DFT results

## ZrTiSi2, (100) film, about 7 Å thick (on the ordered crystal's own axes), with Hf for the outermost Ti
PBE results
workfunction: 3.62 eV

## ordered Sr2Mg0.5Zn0.5N2 (Cmmm)
PBEsol results
remark: doubtful: it relaxed to a cell whose proportions differ from the given one's by over 8%
isotropic shear modulus μ (Hill approximation): 34.68 GPa
VRH-averaged elastic modulus E: 89.18 GPa
maximum zone-centre vibrational frequency of the computational cell: 682.5 cm⁻¹
ΔE_mix vs. I4/mmm Sr2ZnN2 and I4/mmm Sr2MgN2: 7.580 meV atom⁻¹
Poisson's ratio from the Hill-averaged bulk and shear moduli: 0.286
longitudinal sound speed in the polycrystalline material: 5.185 km s⁻¹

## OsRuAs4 (P2/m), (110) surface, 8.0 Å film
PBE results
workfunction: 4.88 eV

## ordered PbS0.5Se0.5 (R-3m), (11-20) surface, 4.2 Å film
WC results
remark: doubtful: it includes the strain energy of another functional's geometry
specific surface energy: 0.34 J m-2

## MnCoF4, thin (100)-oriented layer, about 10 Å thick ({110} on the underlying tetragonal axes), with H for the outermost F
PBE+U results
maximum site-projected spin moment: 4.591 μB

## Ag6InSn (P4/mmm), neutral Ag monovacancy (V_Ag) (next to 8 Ag, 2 In and 2 Sn), 32-atom cell
PBEsol results
remark: doubtful
DOS near EF (about ±0.4 eV): 0.293 states/eV per atom

## Ti (Im-3m)
EAM (force field) results
cell volume per atom: 17.8 Å^3/atom
lab value: volume = 17.68 Å³/atom (298 K, diffraction)

## LaYCl6 (P-6)
PBEsol results
remark: doubtful
harmonic mean of the directional hole effective masses: 1.786 m_0

## Si3CGe2 (P3m1)
PBEsol results
DOS near EF (about ±0.4 eV): 0.144 states/eV per atom

## RbInTe2, (101) film, about 8 Å thick
TPSS results
EA: 3.12 eV

## Zr2VN3 (P-3m1), (10-10) surface, 5.4 Å film
LDA results
remark: doubtful: it includes the strain energy of another functional's geometry
specific surface energy: 2.65 J m-2

## HfTa2O6 (I4/mmm), (100) surface, 5.3 Å film
PBEsol results
specific surface energy: 1.74 J m-2

## PdIn2 (I4/mmm), (010) surface, 7.3 Å film
MACE-MPA-0 (machine-learned potential) results
specific surface energy: 0.53 J m-2

## ordered PbS0.5Te0.5 (Cm)
r2SCAN results
cell volume per atom: 30.8 Å^3/atom

## 1T-titanium diselenide, ultrathin sheet, 1 layer
LDA results
cleavage energy Ecl: 0.30 J m-2

## ordered K0.5Li0.5TaO3 (R3), neutral O monovacancy (V_O) (3-fold site), 30-atom cell, from the pure elements
PBE results
remark: doubtful: it includes the strain energy of another functional's geometry
defect formation enthalpy ΔHf: 6.15 eV

## magnesium oxide, (110) surface, 11.9 Å film
PBEsol results
EA: 2.54 eV
lab value: MgO (Fm-3m): electron affinity = 1 eV

## ordered MnS0.5Se0.5 (P3m1), (11-20) surface, 6.0 Å film
PBEsol results
remark: not the ground state
maximum site-projected spin moment: 3.887 μB

## InGaAlSb3 (P3m1)
PBE results
B0: 43 GPa

## NbWS2Se2 (P-6m2)
r2SCAN+D3(BJ) results
remark: doubtful
DOS near EF (about ±0.4 eV): 0.399 states/eV per atom

## tetradymite (Bi2Te2S) (R-3m), sheet, 2 layers
r2SCAN+D3(BJ) results
mean NN distance: 3.015 angstrom
vertical height h between the lowest and highest atoms: 17.20 angstrom
average spacing between neighboring layers: 10.17 angstrom

## α-quartz silica (P3121), (0001) surface, 7.3 Å film
PBEsol results
EA: 4.87 eV
lab value: SiO2 (amorphous): electron affinity = 0.9 eV (300 K, approximate)

## VNiSi (F-43m), (110) surface, 7.8 Å film
LDA results
IP: 5.05 eV

## ordered Ta0.5Nb0.5, thin (100)-oriented layer, about 10 Å thick ({100} on the underlying cubic axes), with Hf for the outermost Nb
r2SCAN results
workfunction: 3.61 eV